- monoclinic PtCoNi2Si8 [#8]: PBE calculated electronic band gap 0.0 eV
- monoclinic CuAl7 [#12], at a pressure of 3 GPa: MACE-MPA-0 (machine-learned potential) mean atomic volume 15 Å³ per atom
- cubic Li2AuGe [#216]: PBEsol lattice parameter a 6.145 angstrom, crystallographic density Dx 8.114 g/cm³, mean nearest-neighbour distance 2.661 angstrom, min. Au–1NN distance 2.661 angstrom, maximum first-shell Au–neighbour separation r_max 2.661 angstrom [lab value: a = 6.17 Å (diffraction)]
- cubic GeHfO3 [#221], fixed GeTiO3 cell: PBEsol (remark: without LO-TO splitting) ω_max(Γ) 902 cm-1
- cubic NaMnH3 [#221], (111) in-plane biaxial strain of -0.75%: PBEsol (remark: not the ground state) lattice parameter a 3.680 angstrom, crystallographic density Dx 2.698 g/cm³, mean nearest-neighbour distance 1.990 angstrom, min. H–1NN distance 1.840 angstrom, maximum first-shell H–neighbour separation r_max 1.840 angstrom, perpendicular strain ε⊥ along the (111) normal 0.445 %
- hexagonal TiCoGe [#189], (0001) in-plane biaxial strain of -1.5%: PBE lattice parameter a 6.084 angstrom, c lattice constant 3.814 angstrom, crystallographic density Dx 7.312 g/cm³, mean nearest-neighbour distance 2.452 angstrom, min. Ge–1NN distance 2.361 angstrom, maximum first-shell Ge–neighbour separation r_max 2.659 angstrom [lab value: unstrained TiCoGe (Fe2P type, P-62m): a = 6.222, c = 3.728 Å]
- AlB2-type titanium diboride [#191], (11-20) in-plane biaxial strain of -3%: r²SCAN (remark: without LO-TO splitting) ω_max(Γ) 973 cm-1
- hexagonal TaMo2B6 [#191]: PBE DOS near EF (about ±0.2 eV) 0.483 states/eV per atom
- rhombohedral CdMg3SSe3 [#160]: PBEsol electron band mass 0.18 m0
- tetragonal CsPbBr2Cl [#123]: PBEsol mean atomic volume 39 Å³ per atom
- tetragonal PbSnO2Te [#107]: r²SCAN calculated electronic band gap 0.0 eV
- orthorhombic PtSn4 [#68], (001) in-plane biaxial strain of +1.5%: r²SCAN average in-plane normal stress (+ tensile, − compressive) 1.772 GPa